First-principles data

Within rev-vdW-DF2, tungsten is found to have a DOS within ~0.4 eV of E_F of 0.494 states/eV per atom, a direction-averaged Drude plasma frequency of 7.747 eV and a direction-averaged ρλ of 8.035 10⁻¹⁶ Ω m². As measured, it has a plasma energy of 6.41 eV (Drude fit by eye to infrared optical constants). As measured, W (Im-3m) has a product of resistivity and mean free path of 10.1 10⁻¹⁶ Ω m² (film, by Fuchs' model, Fuchs-Sondheimer fit of resistivity against thickness). Within PBEsol, RuRbO₃ (R3̄m) is found to have a DOS within ~0.4 eV of E_F of 0.364 states/eV per atom. HfSi₅C₄Ge₂ (P3m1) was studied in HSE12s, where its DOS within ~0.4 eV of E_F equals 0.185 states/eV per atom. Sn₂Ir₂Zn (C2/m) was studied in PBEsol, where its DOS within ~0.4 eV of E_F equals 0.426 states/eV per atom. Within PBEsol, SnCSi₆ (Cm) is found to have a DOS within ~0.4 eV of E_F of 0.185 states/eV per atom and a largest normal-mode wavenumber at the simulation cell's Brillouin-zone center of 715.1 cm^-1. Sn₇Ge₄Si (P3m1) (+1.6% biaxial strain in the (0001) plane) was studied in v2-sregTM, where its DOS within ~0.4 eV of E_F equals 0.108 states/eV per atom. Within AM05, AlCo₃V₂ (P4/mmm) is found to have a DOS within ~0.4 eV of E_F of 1.038 states/eV per atom, a spin polarization around the Fermi energy of 30.02 % and a largest local spin magnetic moment μ_spin of 1.263 Bohr magnetons. AgPS (Pnma) (+2.4% biaxial strain in the (001) plane) was studied in PBEsol+D3(BJ), where its DOS within ~0.4 eV of E_F equals 0.087 states/eV per atom.